Calculated properties

When Mg substituting for Mn (site 1 of 2) in TaMn2 (P63/mmc) (1 in 24) is calculated with DFT-PBEsol, the electronic DOS in a window of about ±0.4 eV centered on the Fermi energy is 1.309 states/eV per atom, the spin polarization around the Fermi energy is 2.16 %, the cell spin magnetic moment is 6.928 μ_B and the largest atomic spin magnetic moment is 0.637 μ_B.
When a (010)-oriented surface of monoclinic ZrTi₂FeNi₂ (P2₁/m) (8.2 Å slab) is calculated with DFT-PBE (remark: doubtful: it includes the strain energy of another functional's geometry), the surface energy γ is 2.04 J/m^2.
When Pb substituting for Ta (site 3 of 3) in TiTa3NbC5 (R3m) (11.1% Pb) is calculated with DFT-PBEsol, the lattice parameter a is 3.151 Å, the length of lattice vector c is 38.60 Å, the avg. dopant–NN distance (6 neighbors) is 2.341 Å and the relative change in volume per atom is 2.626 %.
We ran DFT-PBE on a (100)-oriented surface of α-cristobalite-like CO₂ (P4₁2₁2) (10.2 Å slab) and found that its ionisation energy is 9.34 eV.
We ran DFT-PBE on a (100)-oriented surface of orthorhombic WRuO₄ (Cmmm) (6.8 Å slab) and found that its electronic DOS in a window of about ±0.2 eV centered on the Fermi energy is 0.673 states/eV per atom.
We ran PBEsol+D3(BJ) on a (010)-oriented surface of orthorhombic NaLiH₄N₂ (Fdd2) (8.4 Å slab) (remark: doubtful: it includes the strain energy of another functional's geometry) and found that its surface energy γ is 0.41 J/m^2.
We ran PBEsol+D3(BJ) on a (001)-oriented surface of orthorhombic CsI₃ (Pnma) (15.7 Å slab) and found that its theoretical bandgap is 1.90 eV. Measurements on bulk CsI3 (Pnma) find a band gap of 1.79 eV (single crystal).
We ran MACE-MPA-0 (machine-learned potential) on rock-salt CsBr (Fm-3m) and found that its atomic volume is 49.4 A^3/atom.
We ran PET-OMAD-S+D3(BJ) (machine-learned potential) on B2AsN (P-4m2) and found that its G_VRH is 140.2 GPa, its E_VRH is 340.4 GPa, its enthalpy of mixing ΔH_mix from the F-43m end members BAs and BN is 704.4 meV per atom, its Poisson's ratio (Hill) is 0.213, its polycrystalline longitudinal sound velocity is 8.846 km s⁻¹ and its transverse sound velocity vt of the polycrystalline aggregate is 5.339 km s⁻¹.
When a (001)-oriented surface of karrooite (MgTi₂O₅) (Cmcm) (10.0 Å slab) is calculated with PBEsol+U, the ionisation energy is 5.81 eV.
We ran revPBE on Ta2Co (I4/mcm) and found that its electronic DOS in a window of about ±0.4 eV centered on the Fermi energy is 0.953 states/eV per atom.
We ran WC on a (10-10)-oriented surface of rhombohedral SiO₂ (R32) (4.6 Å slab) and found that its theoretical Eg (direct) is 3.978 eV. As measured, bulk SiO2 (P42/mnm) has an optical gap of 8.75 eV (single crystal, 290 K, optical absorption threshold).
When a (11-20)-oriented surface of trigonal Al₃NPAs (P3m1) (7.3 Å slab) is calculated with rSCAN, the electron affinity (EA) is 3.89 eV.
We ran DFT-PBEsol on a (100)-oriented surface of tetragonal Ag₂NiSn (P4/nmm) (8.4 Å slab) and found that its electronic DOS in a window of about ±0.2 eV centered on the Fermi energy is 0.444 states/eV per atom.
When Te substituting for S in a sheet of InS (1 in 18) is calculated with HSE06+D3(BJ) (remark: doubtful), the ionisation energy is 6.81 eV.
When a (010)-oriented surface of cotunnite (PbCl₂) (Pnma) (4.5 Å slab) is calculated with DFT-PBE, the theoretical bandgap is 3.18 eV. In experiments on bulk PbCl2 (orthorhombic, Pnma), the band gap is 4.86 eV (5 K, from n=1 and n=2 excitons, assumed hydrogenic, exciton series).
When a substitutional Cl impurity at the S site (Cl_{S}) (site 1 of 2) in rhombohedral Ga₂SeS (R3m) (1/8 substitution) is calculated with PBEsol+D3 (remark: doubtful: it includes the strain energy of another functional's geometry), the energy of substitution is 0.87 eV.
When an ultrathin sheet of rhombohedral Bi₂Te₂Se (R3m) (number of layers: 1) is calculated with RPBE+D3 (remark: doubtful), the ionisation energy is 5.30 eV.
When tetragonal In₂AlAs₃ (I-4m2) is calculated with DFT-PBEsol, the heat of formation is -0.27 eV/atom.
When orthorhombic HfTiSi₂ (Pmc2₁) is calculated with PW91 (remark: doubtful: the average over energy may be far from the value at the Fermi level itself, and can even change the other way), the electronic DOS in a window of about ±0.4 eV centered on the Fermi energy is 0.372 states/eV per atom.
We ran DFT (LDA) on the (101) surface of Ta2Si (I4/mcm) (7.7 Å film) and found that its surface energy γ is 2.95 J/m^2.
We ran MACE-MPA-0+D3(BJ) (machine-learned potential) on InGa2Al3As2P4 (P1) and found that its polycrystalline longitudinal sound velocity is 6.062 km s⁻¹, its transverse sound velocity vt of the polycrystalline aggregate is 3.221 km s⁻¹ and its elastic Debye temperature θD is 383.2 K.
When a substitutional Ga impurity at the Zn site (Ga_{Zn}) in rhombohedral Mg₃Zn₂O₅ (R-3m) (1/8 substitution) is calculated with DFT (r2SCAN), the energy of substitution is 1.46 eV.
We ran DFT (r2SCAN) on a (100)-oriented surface of tetragonal GeAs (I4mm) (9.3 Å slab) (remark: doubtful: it includes the strain energy of another functional's geometry) and found that its surface energy γ is 0.61 J/m^2.